First-principles data

Sc2HOS (P3m1)
functional: r2SCAN meta-GGA
atomic volume: 13 A^3/atom

rhombohedral In$_2$LiGeSb (R3m, rhombohedral)
functional: r2SCAN+rVV10
atomic volume: 26 A^3/atom

trigonal ordered CaMg$_{1.5}$Zn$_{0.5}$P$_2$ (P$\bar{3}$m1, trigonal)
functional: r2SCANh
atomic volume: 21 A^3/atom

rhombohedral Sb$_2$OTe$_2$ (R$\bar{3}$m, rhombohedral)
functional: r2SCAN+D4
atomic volume: 26 A^3/atom

tetragonal Zr$_2$MgN$_3$ (I4/mmm, tetragonal)
functional: r2SCAN meta-GGA
atomic volume: 12 A^3/atom

zinc blende AlAs (F$\bar{4}$3m, cubic)
functional: HSEsol
atomic volume: 23 A^3/atom
expt.: volume = 22.67 Å³/atom (diffraction)

monoclinic PaInPb$_2$S$_6$ (P2$_1$/c, monoclinic)
functional: GGA-PBEsol
atomic volume: 24 A^3/atom

tetragonal AlW$_2$Ta$_3$ (P4/mmm, tetragonal)
functional: r2SCAN meta-GGA
atomic volume: 17 A^3/atom

orthorhombic Ti$_2$Hf$_4$Cu$_9$Na$_3$O$_{18}$ (C222$_1$, orthorhombic), nonmagnetic calculation
functional: HSE06 hybrid DFT
atomic volume: 13 A^3/atom

orthorhombic Tc$_2$MoTa$_2$ (Cmmm, orthorhombic)
functional: r2SCAN meta-GGA
atomic volume: 16 A^3/atom

rhombohedral ScCsTe$_2$ (R$\bar{3}$m, rhombohedral)
functional: HSE06 hybrid DFT
atomic volume: 36 A^3/atom

trigonal Sn$_2$Mn$_3$Li$_3$ (P$\bar{3}$m1, trigonal)
functional: r2SCAN meta-GGA
atomic volume: 17 A^3/atom

orthorhombic CrLuO$_3$
functional: r2SCAN+U
atomic volume: 11 A^3/atom

monoclinic CaSr$_2$Ge$_2$N$_2$ (P2$_1$/m, monoclinic)
functional: r2SCAN meta-GGA
atomic volume: 21 A^3/atom

tetragonal Bi$_2$MgCs$_4$ (I4/mcm, tetragonal)
functional: r2SCAN meta-GGA
atomic volume: 50 A^3/atom

monoclinic WLu$_2$O$_6$ (P2/c, monoclinic)
functional: r2SCANh
atomic volume: 12 A^3/atom
expt.: volume = 11.96 Å³/atom (300 K, diffraction)

tetragonal Ga$_{12}$HgCs$_4$Sb$_6$P$_4$ (I$\bar{4}$2m, tetragonal)
functional: r2SCAN meta-GGA
atomic volume: 26 A^3/atom

trigonal Zn$_2$BeNi$_3$ (P$\bar{3}$m1, trigonal)
functional: r2SCAN meta-GGA
atomic volume: 11 A^3/atom

Li2ZrWN4 (Pc)
functional: r2SCAN meta-GGA
atomic volume: 12 A^3/atom

orthorhombic Cu$_2$BaO$_4$ (Cmmm, orthorhombic)
functional: r2SCAN+U
atomic volume: 16 A^3/atom

triclinic Al$_5$GaBa$_3$Si$_2$O$_{16}$ (P1, triclinic)
functional: r2SCAN meta-GGA
atomic volume: 15 A^3/atom

cubic PaLuRa$_2$O$_6$ (Fm$\bar{3}$m, cubic)
functional: PBE0
atomic volume: 17 A^3/atom

rhombohedral Bi$_8$Ba$_7$O$_{24}$ (R32, rhombohedral)
functional: r2SCAN meta-GGA
atomic volume: 17 A^3/atom

cubic Mg$_4$GeP$_4$ (P$\bar{4}$3m, cubic)
functional: r2SCAN meta-GGA
atomic volume: 22 A^3/atom

orthorhombic Bi$_6$Nd$_{14}$O$_{15}$ (Immm, orthorhombic)
functional: r2SCAN+rVV10
atomic volume: 22 A^3/atom

cubic BeLiSb (F$\bar{4}$3m, cubic)
functional: r2SCAN meta-GGA
atomic volume: 17 A^3/atom
expt.: BeLiSb (P63mc): volume = 16.78 Å³/atom (diffraction)

cubic GaCuMgLi (F$\bar{4}$3m, cubic)
functional: GGA-PBEsol
atomic volume: 14 A^3/atom

rhombohedral KCsCl (R3m, rhombohedral)
functional: vdW-DF3-opt2
atomic volume: 51 A^3/atom

Zr4Mo (I4/m)
functional: r2SCAN meta-GGA
atomic volume: 22 A^3/atom

PbThMo10Re2Se6S10 (P-1)
functional: r2SCAN meta-GGA
atomic volume: 20 A^3/atom

Mo3Re4Al (Im-3m)
functional: GGA-PBEsol
atomic volume: 15 A^3/atom

orthorhombic PtIr$_4$OsTa$_3$Y$_3$Sb$_6$ (Pmm2, orthorhombic)
functional: r2SCAN meta-GGA
atomic volume: 22 A^3/atom